Simulation summary

DFT-LDA predicts that monoclinic lead zirconate (P21/m, no. 11) has a computed VBM–CBM gap of 2.81 eV. DFT-LDA predicts that tetragonal scandium tantalate (I41md, no. 109) has a conduction-band effective mass of 0.84 m_e. r2SCAN+D4 predicts that LiN3 (R-3m) (remark: doubtful) has a hole eff. mass (directional harmonic avg.) of 1.921 m_e. HSE06 hybrid DFT gives cubic BiRhSe (P213, no. 198) (lattice fixed to that of RhSbSe) a computed VBM–CBM gap of 0.76 eV. rev-vdW-DF2 gives Ti2S2SeTe (P3m1) (remark: without LO-TO splitting) a highest optical phonon frequency at Γ of 360 cm-1. HSE06 hybrid DFT gives TiPd2Zn (I4/mmm) a formation enthalpy of -0.74 eV per atom. PET-OMat-S+D3(BJ) (machine-learned potential) predicts that monoclinic InSb3SeTe5 (Pm, no. 6) has a min. optical phonon freq. at Γ (imag. as negative) of 42.61 cm-1. HSE12s gives monoclinic GaIn3N2As2 (Cm, no. 8) a computed VBM–CBM gap of 0.00 eV. r2SCAN meta-GGA gives rhombohedral ZrSc2CaO6 (R-3, no. 148) a volume per atom of 13.4 Å^3/atom. Stillinger-Weber (force field) predicts that CdZn3S3Te (P3m1) (remark: without LO-TO splitting) has a highest optical phonon frequency at Γ of 442 cm-1. RS-DDH predicts that cubic Al3GaN4 (P-43m, no. 215) (+0.75% isotropic strain within the (001) plane) has a computed VBM–CBM gap of 4.93 eV. Experimentally, Al0.75Ga0.25N (alloy, wurtzite, P63mc) has a band gap of 5.25 eV (film, 300 K, deep-UV photoluminescence). GW (G0W0@r2SCAN) gives kawazulite (Bi2Te2Se) (+1.5% strain applied along the [1-100] axis) a computed smallest direct gap of 0.591 eV. In experiments on unstrained Bi2Te2Se (R-3m), the band gap is 0.29 eV (maximum of Bi2Te3-Bi2Se3 solid solutions, near this composition).